Computed values

When unstrained GeTe (R3m) is measured, the highest zone-centre phonon is 123 cm⁻¹ (Raman). alpha-germanium monotelluride ((10-10)-plane biaxial strain: -0.8%) was studied in DFT-PBEsol (remark: without LO-TO splitting), where its ω_max(Γ) equals 119 1/cm.
Within CHGNet 0.3.0 (machine-learned potential), matlockite (PbFCl) (space group P4/nmm) (-1.5% biaxial strain in the (001) plane) (remark: without LO-TO splitting) is found to have an ω_max(Γ) of 325 1/cm.
TaSiC2 (space group P63mc, No. 186) was studied in PET-OMat-S (machine-learned potential) (remark: without LO-TO splitting), where its ω_max(Γ) equals 714 1/cm.
Ba2AgSb (space group Fm-3m, No. 225) ((110)-plane biaxial strain: +1%) was studied in PBE+D3(BJ) (remark: without LO-TO splitting), where its ω_max(Γ) equals 97 1/cm.
SnSi3 (space group P-4m2, No. 115) was studied in MACE-MPA-0 (machine-learned potential) (remark: without LO-TO splitting), where its ω_max(Γ) equals 397 1/cm.
In experiments on SnS2 (P-3m1), the highest zone-centre phonon is 339 cm⁻¹ (single crystal, room-temperature far-infrared reflectivity). Within PET-OMAD-S+D3(BJ) (machine-learned potential), SnS2 (tin(IV) sulfide) (space group Ibam, No. 72) (remark: without LO-TO splitting) is found to have an ω_max(Γ) of 397 1/cm.
Within PET-OMAD-S (machine-learned potential), AlGa3P4 (space group P-43m, No. 215) (under biaxial strain of +3% in the (001) plane, other dimensions fixed) (remark: without LO-TO splitting) is found to have an ω_max(Γ) of 387 1/cm.
NbTaMo2 (space group P4/mmm, No. 123) was studied in DFT-PBEsol (remark: without LO-TO splitting), where its ω_max(Γ) equals 262 1/cm.
Within PET-OMat-S (machine-learned potential), Fe4Co2PtNi (space group C2/m, No. 12) (remark: without LO-TO splitting) is found to have an ω_max(Γ) of 291 1/cm.
Within SevenNet-l3i5 (machine-learned potential), EuAl4 (space group I4/mmm, No. 139) (remark: without LO-TO splitting) is found to have an ω_max(Γ) of 355 1/cm.
As measured, NiSi (Pnma) has a highest zone-centre phonon of 398 cm⁻¹ (film, Raman scattering at room temperature). Within PET-OMat-S (machine-learned potential), NiSi (space group Pmmn) (-0.75% uniaxial strain along [100]) (remark: without LO-TO splitting) is found to have an ω_max(Γ) of 423 1/cm.
Within DFT-PBEsol, fluorite-type cobalt disilicide ((001)-plane biaxial strain: +1.6%) (remark: without LO-TO splitting) is found to have an ω_max(Γ) of 359 1/cm.
TiSi (titanium monosilicide) (space group Cmmm, No. 65) was studied in PBE+rVV10L (remark: without LO-TO splitting), where its ω_max(Γ) equals 360 1/cm.
AlGaAs2 (space group P3m1, No. 156) (keeping the AlGaP2 lattice) was studied in DFT-PBEsol (remark: without LO-TO splitting), where its ω_max(Γ) equals 409 1/cm.
GaSc5N6 (space group P-3m1, No. 164) was studied in MACE-MPA-0 (machine-learned potential) (remark: without LO-TO splitting), where its ω_max(Γ) equals 637 1/cm.
In experiments on GaP (F-43m), the highest zone-centre phonon is 364.2 cm⁻¹ (far-infrared ellipsometry). Within DFT-r2SCAN, GaP (gallium(III) phosphide) (space group R-3m, No. 166) (remark: without LO-TO splitting) is found to have an ω_max(Γ) of 466 1/cm.
Within RPBE, BTaC2 (space group P63mc, No. 186) (remark: without LO-TO splitting) is found to have an ω_max(Γ) of 849 1/cm.
NbAlN2 (space group P-3m1, No. 164) ((0001)-plane biaxial strain: +2.4%) was studied in DFT-r2SCAN (remark: without LO-TO splitting), where its ω_max(Γ) equals 684 1/cm.
In experiments on unstrained BP (zinc blende, F-43m), the highest zone-centre phonon is 794 cm⁻¹ (300 K, Raman scattering). Within DFT (LDA), c-boron phosphide (under biaxial strain of +3% in the (001) plane, other dimensions fixed) (remark: without LO-TO splitting) is found to have an ω_max(Γ) of 783 1/cm.
CaMg2Bi2 (space group P-3m1) (+0.5% biaxial strain in the (0001) plane) was studied in DFT-r2SCAN (remark: without LO-TO splitting), where its ω_max(Γ) equals 240 1/cm.
Within DFT-PBE, La5Pb3 (space group P63/mcm, No. 193) (remark: without LO-TO splitting) is found to have an ω_max(Γ) of 117 1/cm.
Within DFT-PBE, SnSe2 (space group P42/mnm) (remark: without LO-TO splitting) is found to have an ω_max(Γ) of 189 1/cm.
In experiments on YNbO4 (M fergusonite (monoclinic), C2/c), the highest zone-centre phonon is 815 cm⁻¹ (powder, Raman-active modes only, Raman spectroscopy). YNbO4 (yttrium niobate) (space group I-4m2, No. 119) was studied in SevenNet-l3i5 (machine-learned potential) (remark: without LO-TO splitting), where its ω_max(Γ) equals 662 1/cm.
Within EAM (force field), Ti2PtAl5 (space group P2, No. 3) (remark: without LO-TO splitting) is found to have an ω_max(Γ) of 326 1/cm.